## Fe3CoNi6 (P21/m, No. 11)
MEAM (force field) results
bulk elastic modulus: 181 GPa

## CrGaSe3 (P21/m)
rVV10 results
bulk elastic modulus: 30 GPa

## WRuCuNi (Pmmm, No. 47)
HSEsol results
bulk elastic modulus: 283 GPa

## Mn3Ni (P63/mmc, No. 194)
MEAM (force field) results
bulk elastic modulus: 146 GPa

## Co3Cu4 (R3, No. 146)
EAM (force field) results
bulk elastic modulus: 130 GPa

## PdCuAu3 (Cm)
EAM (force field) results
bulk elastic modulus: 163 GPa

## Nb2NiSi2 (C2/m, No. 12)
MACE-MPA-0 (machine-learned potential) results
bulk elastic modulus: 217 GPa

## RhCo4Ga5 (P4/mmm)
DFT (r2SCAN) results
remark: doubtful
bulk elastic modulus: 189 GPa

## AgAu3Sn4Sb4 (P-43m, No. 215)
optB88-vdW results
bulk elastic modulus: 64 GPa

## CoNi2Au3Sn6 (C2/m)
hybrid DFT (HSE06) results
bulk elastic modulus: 112 GPa

## Al8N4P2SbAs (Pm)
MACE-MPA-0 (machine-learned potential) results
bulk elastic modulus: 100 GPa

## IrPtSn4 (P4/mmm, No. 123)
PET-MAD-S 1.6 (machine-learned potential) results
bulk elastic modulus: 95 GPa

## CdSiSbAs (I212121, No. 24)
DFT (r2SCAN) results
bulk elastic modulus: 58 GPa

## Ga2AlAsTe3 (Cm, No. 8)
MACE-MPA-0 (machine-learned potential) results
bulk elastic modulus: 36 GPa

## V2MnGeN (I4/mcm)
SevenNet-0 (machine-learned potential) results
remark: doubtful: it relaxed to a cell whose proportions differ from the given one's by over 8%
bulk elastic modulus: 241 GPa

## zincblende MgS
hybrid DFT (HSE06) results
bulk elastic modulus: 59 GPa
measured: MgS (Fm-3m): bulk modulus 78.9 GPa (powder, high-pressure equation of state)

## Cu2GeS3 (Cmc21, No. 36)
SevenNet-0 (machine-learned potential) results
bulk elastic modulus: 72 GPa

## CaLaAgTe3 (P21/m, No. 11)
DFT-PBEsol results
bulk elastic modulus: 40 GPa

## Mo2CSi (P-6m2, No. 187)
DFT-PBEsol results
bulk elastic modulus: 275 GPa

## Sc2Pd2Sn (R-3m, No. 166)
MACE-MPA-0 (machine-learned potential) results
bulk elastic modulus: 90 GPa

## Fe2PdB2 (P4/mbm, No. 127)
DFT-PBEsol results
bulk elastic modulus: 243 GPa

## CoNi3Pt4 (I4/mmm, No. 139)
EAM (force field) results
bulk elastic modulus: 219 GPa

## ordered GeS0.5Se0.25Te0.25 (P21/m, No. 11)
DFT-PBEsol results
bulk elastic modulus: 41 GPa

## MnNi4Ge (C2/m, No. 12)
PET-OMat-S (machine-learned potential) results
bulk elastic modulus: 154 GPa